Computed values

According to LDA, Rh<sub>2</sub>Al<sub>3</sub> in P-3m1 (remark: doubtful: it includes the strain energy of another functional's geometry) has an energy relative to the I4/mmm structure of 46.91 meV/atom.
According to PBEsol, MoZrTi<sub>2</sub>O<sub>8</sub> in P422 has a reflectance at 589 nm of 21.30 %, a refractive index at 589 nm of 2.697, an extinction coefficient at 589 nm of 0.200, a refractive index at 193 nm of 2.453 and an extinction coefficient at 193 nm of 2.124.
At the PBEsol level, InGa<sub>2</sub>BSb<sub>4</sub> in P-4m2 shows an energy of formation of 0.15 eV/atom.
According to HSE06, Sc<sub>4</sub>Bi<sub>2</sub>SeS in I-4m2 has an energy of formation of -1.28 eV/atom.
According to r²SCAN, HfZrMoTiO<sub>8</sub> in P222 (uniaxial strain ∥ [010]: +1.6%, transverse dimensions constant) has a largest spin moment on one atom of 1.194 μB, an energy relative to the unstrained cell of 2.911 meV/atom and a uniaxial stress, positive in tension of 5.347 GPa.
According to RPA@r2SCAN, SrMg4O5 in C2/m (remark: doubtful: it includes the strain energy of another functional's geometry) has an energy of formation of -2.91 eV/atom.
At the r²SCAN level, silver dicyanamide in Pnma (under an applied pressure of 6 GPa) shows a volume of 12.0 Å³/atom. In experiments on AgC2N3 (Pnma) at ambient pressure, the volume is 14.53 Å³/atom (diffraction).
At the r²SCAN level, MgSc2Fe in P4/mmm (-1% biaxial strain in the (001) plane) shows a density of states within about 0.2 eV of the Fermi level of 0.337 states/eV per atom, an energy relative to the unstrained cell of 1.788 meV/atom and a mean in-plane stress, positive in tension of -1.574 GPa.
At the r²SCAN level, hexagonal gadolinium(III) oxide in P-3m1 (ε<sub>biax</sub> = +0.8% in the (11-20) plane) shows a hole mass (harmonic mean over directions) of 1.023 m_e and a largest spin moment on one atom of 6.751 μB.
At the SevenNet-0 (machine-learned potential) level, Ni<sub>2</sub>Mo in P6<sub>3</sub>/mmc shows a shear modulus (Hill average) of 68.58 GPa, a Young's modulus (Hill average) of 187.9 GPa, an elastic constant C11 of 352.9 GPa, an elastic constant C12 of 189.8 GPa, an elastic constant C13 of 178.6 GPa and an elastic constant C33 of 366.8 GPa.
According to r²SCAN, MgTaBi in P4/nmm has a density of 10.24 g/cm³, a mean distance to the nearest neighbour of 3.018 Å, a lattice constant a of 4.291 Å, a lattice constant c of 7.296 Å and a mean distance from the Ta site to its 12 nearest neighbours of 3.033 Å.
At the PET-OMAD-S (machine-learned potential) level, dirubidium oxide in Pnma (at the lattice parameters of K<sub>2</sub>O) shows a bulk modulus of 54 GPa.
At the PET-MAD-S 1.6 (machine-learned potential) level, Cd<sub>5</sub>HgSSe<sub>5</sub> in P3m1 shows a bulk modulus of 49 GPa.
At the PBEsol level, Cd<sub>7</sub>BeS<sub>6</sub>Se<sub>2</sub> in P3m1 shows an energy of formation of -0.61 eV/atom.
According to PBEsol, TiPt<sub>2</sub>Al<sub>5</sub> in P2/m (remark: without LO-TO splitting) has a top optical phonon of 386 cm-1.
At the PBEsol level, Y4AlSiNO8 in P21/c shows an energy of formation of -3.24 eV/atom.
According to HSE06, AuSn<sub>4</sub>InSb<sub>4</sub> in P2 (under an applied pressure of 3 GPa) has a theoretical band gap of 0.00 eV.
At the B3LYP level, InAl<sub>2</sub>GaP<sub>3</sub>As in Pm shows a theoretical band gap of 2.60 eV.
According to PBEsol+DMFT, ScPd<sub>4</sub>ZnGa<sub>2</sub> in P4/mmm (P4/mmm ordering, 67% unlike pairs) has a largest lasting moment of a d shell in the paramagnet of 0.007 μB, a largest instantaneous moment of a d shell of 0.692 μB and a mass enhancement of the quasiparticles of 1.010.
At the HSE06 level, Ti<sub>2</sub>PtSiGe in I4/m shows a density of states within about 0.4 eV of the Fermi level of 0.431 states/eV per atom.
At the r2SCAN+rVV10 level, NiTeMoO<sub>6</sub> in P2<sub>1</sub>2<sub>1</sub>2 (remark: not the ground state) shows a volume of 12.8 Å³/atom.
According to PBE0, SrPbW<sub>2</sub>Se<sub>8</sub> in I-4 has a theoretical smallest direct gap of 2.066 eV.
At the WC level, Li<sub>4</sub>HF<sub>3</sub> in Pm-3m (-0.75% [111] uniaxial strain) shows a volume of 8.1 Å³/atom.
According to r2SCAN+D3(BJ), SbB2NAs2 in Imm2 (at 1 GPa) has a volume of 14.9 Å³/atom.
At the PBEsol+DMFT level, CoNiPt<sub>2</sub> in Pmmm (Pmmm ordering, 17% unlike pairs) shows a largest lasting moment of a d shell in the paramagnet of 1.249 μB, a largest instantaneous moment of a d shell of 1.792 μB and a mass enhancement of the quasiparticles of 2.322.
According to MS-B86bl, Co2FeNi6 in C2/m has a density of states within about 0.2 eV of the Fermi level of 0.808 states/eV per atom, a spin polarisation near the Fermi level of -64.05 % and a largest spin moment on one atom of 2.890 μB.
At the PBEsol level, Ag<sub>3</sub>AlGa<sub>2</sub>S<sub>6</sub> in P31m (P31m ordering, 33% unlike pairs) shows an onset of strong absorption (10 per μm) of 2.084 eV, a reflectance at 589 nm of 34.33 %, a refractive index at 589 nm of 3.761, an extinction coefficient at 589 nm of 0.492, a refractive index at 193 nm of 2.368 and an extinction coefficient at 193 nm of 2.225.
According to HSE06, CrVF<sub>6</sub> in R-3 (at the lattice parameters of CrMoF<sub>6</sub>) has a largest spin moment on one atom of 2.884 μB.
At the TASK level, C10H12As2O4 in P-1 shows a mean electron mass of 1.83 m_e.
According to rVV10, C<sub>18</sub>H<sub>12</sub>ClN<sub>3</sub>O<sub>3</sub> in P-1 has a lattice constant a of 5.690 Å, a lattice constant b of 7.342 Å, a lattice constant c of 17.99 Å, a density of 1.604 g/cm³, a mean distance to the nearest neighbour of 1.206 Å and a shortest distance from Cl to its first shell of neighbours of 1.765 Å. When it is measured, a = 5.882, b = 7.542, c = 18.054 Å (single crystal, 293 K, single-crystal X-ray diffraction, on the paper's own axes).
At the HSE06 level, KInF<sub>3</sub> in R3 shows an energy of formation of -2.57 eV/atom.
According to CHGNet 0.3.0 (machine-learned potential), Sr2RuZnO6 in C2/m has a bulk modulus of 123 GPa.